Formula, Symmetry, Case, experimental value, Method, Remark, Result
BaLi2Te2, "P-3m1, trigonal", -, -, DD-RSH-CAM with spin-orbit coupling, -, "calculated bandgap difference (lowest direct − fundamental, DD-RSH-CAM) 0.55 eV"
ZnErAsSe, "P4/nmm, tetragonal", -, -, r2SCAN, -, volume 23.8 Å^3/atom
AlInCu2SeS3, "P1, triclinic", Bi substitutional on S (Bi(S)), -, "the study of a defect (r²SCAN, against HSE06's band edges)", -, "ΔH_f of the defect at E_F = E_VBM + E_g/2 in its most favorable growth limit 2.04 eV; formation energy of the defect on its preferred site (Fermi level at midgap, most favourable chemical potentials) 2.04 eV"
Sr8As5I, "I-4, tetragonal", -, -, r²SCAN+rVV10, -, "electron effective mass for density of states calculations 4.28 m0; m*_DOS,h 1.38 m0; minimum energy separation to the next conduction band for states near the CBM 0.01 eV; lightest principal electron mass 1.04 m0; electron effective mass in the heaviest direction 1.57 m0; absolute CBM offset between spin channels 0.00 eV"
face-centered cubic palladium, -, face: (1 1 1), -, RPBE, on (111), PZC (RPBE) 0.37 V; RPBE electric double-layer capacitance 12.6 μF/cm²
rutile titanium dioxide, "P42/mnm, tetragonal", spin polarisation off, "TiO2 (P42/mnm): formation enthalpy -943.9 kJ/mol (298 K, CODATA review of thermochemical data)", r²SCAN+rVV10, -, formation enthalpy -3.39 eV/atom
Sr5GeSb2, "Pnma, orthorhombic", -, -, r²SCAN+rVV10, -, volume 35.5 Å^3/atom
BiIn2GaS6, P21/m, interstitial Sc, -, a hydrogen-like model (on r²SCAN+rVV10's band mass), a hydrogen-like estimate, DD-RSH-CAM donor ionization energy 0.02 eV
Sr4BiZrV6O22, P1, -, -, HSE06, -, calculated minimum direct energy gap 2.00 eV
TbLiO2, "Pnma, orthorhombic", -, -, "HSE06 (on a learned potential's structures, which DFT didn't relax again where its forces were small, with any size correction from that potential's own relaxations, and in HSE06's lattice)", -, HSE06 migration barrier of interstitial Cu along the lowest-energy path 0.391 eV
Ni6NbZr, "P4/mmm, tetragonal", -, -, r2SCAN, -, incompressibility 201 GPa
1T-tantalum carbosulfide, -, -, -, vdW-DF-cx, -, magnetic moment 0.00 μB per atom
Bi2Ca, "Cmcm, orthorhombic", -, volume 30.82 Å³/atom (diffraction), r²SCAN+rVV10, -, volume 30.6 Å^3/atom
Ga8Te12Se3, "C2/c, monoclinic", -, -, r²SCAN+rVV10, -, formation enthalpy -0.42 eV/atom
NaCl-type cadmium sulfide, -, -, "CdS (hexagonal, P63mc): formation enthalpy -161.9 kJ/mol, or -0.839 eV/atom", r²SCAN+rVV10, -, formation enthalpy -0.75 eV/atom
Ba6YO7, R-3, -, -, r²SCAN+rVV10, -, volume 19.5 Å^3/atom